DFT results

W3Sn in Pm-3n, cubic by r2SCAN => volume 16.8 Å³/atom
CrCo2Ni9 in P4/mmm, tetragonal by MEAM (force field) => volume 11.0 Å³/atom
Y2OsPt3Si4 in P-4m2, tetragonal, -1.2% (001) biaxial strain by PBEsol => volume 16.5 Å³/atom
Na3TaSeTe3 in R3m, rhombohedral by PET-OMat-S (machine-learned potential) => volume 31.7 Å³/atom
ordered GaAs0.25Sb0.75 in I-42m, tetragonal by HSE06 => volume 27.2 Å³/atom
FeMnPt3Ni in P4mm by PET-OMat-S (machine-learned potential) (remark: not the ground state) => volume 13.1 Å³/atom
AgAlGeSe4 in I-4, tetragonal by mBEEF => volume 26.2 Å³/atom
titanium phosphide (TiP) in Fm-3m, cubic by rev-vdW-DF2 => volume 15.4 Å³/atom
Ta4VWMn2 in P4/mmm, tetragonal, +2% (001) biaxial strain by PBEsol => volume 15.4 Å³/atom
RuCo5 in Cmmm by r2SCAN => volume 11.5 Å³/atom
LaYAsSb in R3m by optB88-vdW => volume 29.6 Å³/atom
NaGeBiTe3 in P3m1, trigonal, -1% [0001] uniaxial strain by PET-OMat-S (machine-learned potential) => volume 31.6 Å³/atom
Sn4GeTe5 in I4/mmm, +3% uniaxial strain along [001] by r2SCAN => volume 32.2 Å³/atom
Hf2C in P-3m1, trigonal by PET-MAD-S 1.6 (machine-learned potential) => volume 16.2 Å³/atom
Be2Mg3SSe4 in I-4m2 by r2SCAN => volume 21.6 Å³/atom
CaK2Se2 in P-3m1, trigonal by PBEsol => volume 30.7 Å³/atom
Sc3O in P6322, hexagonal, +1% (0001) biaxial strain by PET-OMAD-S (machine-learned potential) => volume 17.4 Å³/atom
C4H5BrN2O in P-1, triclinic, 1 GPa by HSE06+D3(BJ) => volume 10.3 Å³/atom; vs measured: C4H5BrN2O (P-1) at ambient pressure: volume = 11.53 Å³/atom (293 K, diffraction)
rock salt tin telluride by vdW-DF-cx => volume 31.5 Å³/atom; vs measured: volume = 31.11 Å³/atom (diffraction)
MoVTe4 in P-3m1, trigonal by rev-vdW-DF2 => volume 25.2 Å³/atom
Ga4NAsSb2 in P3m1, trigonal by PBEsol => volume 22.6 Å³/atom
Au5Cu4Bi in P3m1, trigonal by PBEsol => volume 16.9 Å³/atom
chalcopyrite silver indium sulfide, +2.25% (001) biaxial strain by PET-OMAD-S (machine-learned potential) => volume 24.1 Å³/atom; vs measured: unstrained AgInS2 (I-42d): volume = 24.16 Å³/atom (diffraction)
pyrite platinum pernitride, -1.6% (001) biaxial strain by LDA => volume 8.8 Å³/atom
Ti3Pb in I4/mmm, tetragonal by r2SCAN => volume 18.5 Å³/atom
V2MoO8 in P1, triclinic, ordered P1 structure by MACE-MPA-0 (machine-learned potential) => volume 13.9 Å³/atom; vs measured: V2MoO8 (Cmm2): volume = 13.18 Å³/atom (diffraction)
Cu2HgSiS4 in I-42m, tetragonal by HSE06 => volume 19.5 Å³/atom
tungsten mononitride (WN) in P63/mmc, hexagonal by r2SCAN => volume 10.1 Å³/atom; vs measured: WN (P-6m2): volume = 10.23 Å³/atom (diffraction)
Sc8C2N2Se3S in C2/m, -3% biaxial strain in the (001) plane by PBEsol => volume 14.5 Å³/atom
ordered Ga0.5Al0.5Se0.75S0.25 in P3m1, trigonal by PET-OMAD-S+D3(BJ) (machine-learned potential) => volume 22.4 Å³/atom
Mn2Ga5 in P4/mbm, at 12 GPa by PET-OMat-S (machine-learned potential) => volume 13.5 Å³/atom; vs measured: Mn2Ga5 (P4/mbm) at ambient pressure: volume = 15.19 Å³/atom (293 K, diffraction)
CdZnSSe in R3m by r2SCAN => volume 24.0 Å³/atom